Computed values

Compound; Space group; Case; Functional; Remark; Result; experimental value
lanarkite-type dilead molybdate; -; -; r2SCAN meta-GGA; without LO-TO splitting; highest zone-center phonon 912 cm-1; -
CsCl-type FeTi; -; -; GGA-PBE; -; volume 12.9 Å³/atom; volume = 13.18 Å³/atom (diffraction)
tetragonal ordered Hf₀.₅Zr₀.₅O₂; P4̄m2; -0.8% uniaxial strain along [110]; HSE06@PBE; -; calculated band gap 6.30 eV; -
trigonal ordered CuIn₀.₅Al₀.₅O₂; P3̄m1; -; GGA-PBEsol; -; calculated band gap 0.71 eV; -